With HISS, we obtain for a (001)-oriented film of In2Ag6Au3 (with a thickness of about 10 Å, orientation given in the ordered crystal's own axes) a computed energy gap of 0.00 eV.
Calculations on a (0 1 0)-oriented surface of monoclinic MoTa2HfC4 (C2/m) (4.7 Å thick layer) with HSE12+SOC yield a computed energy gap of 0.00 eV.
With HSE06, we obtain for rhombohedral Al2Ga4N3As2P (R3) a computed energy gap of 0.00 eV.
Calculations on the (001) surface of Ca2NF (Fd-3m) (4.9 Å film) with PBEsol+D3(BJ) yield a computed energy gap of 1.79 eV.
Calculations on a (1 0 0)-oriented surface of tetragonal CuAuYSi2 (I-4m2) (10.1 Å thick layer) with r2SCAN yield a computed energy gap of 0.00 eV.
With HSE06, we obtain for HfZrAsP (P-6m2) a computed energy gap of 0.00 eV.
Calculations on a (0 0 1)-oriented surface of orthorhombic MoUC2 (Pnma) (5.5 Å thick layer) with r2SCAN yield a computed energy gap of 0.00 eV.
Calculations on a (11-20)-oriented surface of rhombohedral Zn4BeS3Te2 (R3m) (5.9 Å thick layer) with HSE06 yield a computed energy gap of 2.53 eV.
With rev-vdW-DF2, we obtain for the (001) surface of BaPtAl2 (Cmcm) (7.3 Å film) a computed energy gap of 0.00 eV.
Calculations on orthorhombic GaAl4Sb3Se3 (Pmm2) with MS2 yield a computed energy gap of 0.92 eV.
With HSE06, we obtain for tetragonal silver difluoride (I4/mcm) a computed energy gap of 1.00 eV. Measurements on AgF2 (alpha-AgF2, Pbca) find a band gap of 2.2 eV (ceramic, spectroscopic ellipsometry).
With MS2, we obtain for a (1 1 0)-oriented surface of tetragonal BeGeAs2 (I-42d) (7.6 Å thick layer) a computed energy gap of 0.60 eV.
Calculations on a (0 1 0)-oriented surface of double perovskite ScSr2SbO6 (P2_1/c) (8.5 Å thick layer) with HSE06 yield a computed energy gap of 3.87 eV.
With PBEsol, we obtain for the (100) surface of IrPdGe2 (Pmn21) (10.9 Å film) a computed energy gap of 0.00 eV.
With r2SCAN, we obtain for monoclinic PbGe5SSe5 (Pm) a computed energy gap of 0.35 eV.
With HSE12, we obtain for a (1 0 0)-oriented surface of tetragonal GaRhZr4 (I422) (16.6 Å thick layer) a computed energy gap of 0.00 eV.
With v2-sregTM, we obtain for tetragonal Ba2As (I4/mmm) a computed energy gap of 0.00 eV.
With HSEsol, we obtain for the (110) surface of Sc3BiTe2 (I4/mmm) (5.8 Å film) a computed energy gap of 0.00 eV.
With HSE12s, we obtain for a (11-20)-oriented surface of rhombohedral YbCsS2 (R-3m) (4.0 Å thick layer) (remark: 4f levels left out) a computed energy gap of 3.87 eV.
Calculations on a two-dimensional crystal of monoclinic PtSSe (Cm) (layer number N = 1) with HSE06+D3 yield a computed energy gap of 2.16 eV.
With HISS, we obtain for monoclinic germanium oxide (C2/m) a computed energy gap of 5.52 eV. Measurements on GeO2 (rutile, P42/mnm) find an optical gap of 5.35 eV (direct-allowed transition).
Calculations on a (1 0 0)-oriented surface of tetragonal RhNbBaAs2 (I-4m2) (12.2 Å thick layer) with PBEsol yield a computed energy gap of 0.00 eV.
With HSE06, we obtain for AuCu2Sn3 (R-3) a computed energy gap of 0.00 eV.
With HSE06, we obtain for a (11-20)-oriented surface of rhombohedral TlKI2 (R-3m) (7.4 Å thick layer) a computed energy gap of 3.25 eV.